First-principles data

1. monoclinic CuFeO(SO<sub>4</sub>) (C2/c, No. 15): r2SCAN+U net magnetic moment μ 0.00 μB per atom
2. orthorhombic Ba<sub>2</sub>NiCoO<sub>6</sub> (Pmma, No. 51): r2SCAN meta-GGA ΔH<sub>f</sub> -2.00 eV/atom
3. orthorhombic PbWO<sub>4</sub> (PWO) (Cmc2<sub>1</sub>, No. 36): HSE06 hybrid DFT calculated minimum direct band gap 3.03 eV, mass per unit volume 8.97 g/cc, energy relative to competing phases 81 meV atom⁻¹ [measured: PbWO4 (I41/a): optical gap 4.3 eV (exciton peak from polarized reflectivity); PbWO4 (scheelite, I41/a): density 8.3 g/cm³ (single crystal)]
4. calcite-type vanadium borate: HSE06 hybrid DFT maximum atomic magnetic moment μ<sub>max</sub> 1.60 Bohr magnetons, volume magnetization μ<sub>0M</sub> 0.52 T, energy change from FM to the most stable non-FM ordering 3 meV per magnetic atom [measured: net moment 0.362 μB/atom (from static magnetisation)]
5. rhombohedral Sc<sub>2</sub>CF<sub>2</sub> (R-3m, No. 166): r2SCAN+rVV10 calculated band-gap energy 1.27 eV
6. orthorhombic Cr<sub>3</sub>MnB<sub>2</sub> (Fmm2, No. 42): r2SCAN meta-GGA mass per unit volume 6.90 g/cc, energy relative to competing phases 64 meV atom⁻¹, cohesion energy 4.58 eV/atom, density of states at the Fermi level 0.58 per eV per atom
7. Lu3InSe6 (C2/m): r2SCAN+rVV10 volume 24.0 Å^3/atom
8. orthorhombic As<sub>2</sub>O<sub>3</sub> (arsenic(III) oxide) (Fdd2, No. 43): r2SCAN+D4 mass per unit volume 3.92 g/cc [measured: As2O3 (arsenolite, Fd-3m): density 3.86 g/cm³ (298 K)]
9. Cr3BC (Cmcm), no spin: r2SCAN meta-GGA volume 9.1 Å^3/atom
10. cubic PaNS (P2<sub>1</sub>3, No. 198), no spin: r2SCAN+rVV10 ΔH<sub>f</sub> -2.01 eV/atom
11. rhombohedral NiPd<sub>3</sub> (R-3m, No. 166): r2SCAN meta-GGA maximum atomic magnetic moment μ<sub>max</sub> 1.14 Bohr magnetons, volume magnetization μ<sub>0M</sub> 0.39 T, magnitude of the spin polarization at the Fermi level 41 %, energy change from FM to the most stable non-FM ordering 8 meV per magnetic atom
12. CsMgBr3 (Pm-3m): DD-r2SCANH with spin-orbit coupling calculated band-gap energy 5.43 eV
13. triclinic BeWO<sub>4</sub> (beryllium tungstate) (P-1, No. 2): HSE06 hybrid DFT volume 10.5 Å^3/atom
14. monoclinic MgMnWBr<sub>7</sub> (P2/c, No. 13): r2SCAN+U+rVV10 net magnetic moment μ 0.00 μB per atom
15. rhombohedral Mn<sub>3</sub>Ni<sub>3</sub>As<sub>2</sub> (R3m, No. 160): r2SCAN meta-GGA volume 14.3 Å^3/atom
16. NbO (P63/mmc): DFT (PBE) B<sub>0</sub> 255 GPa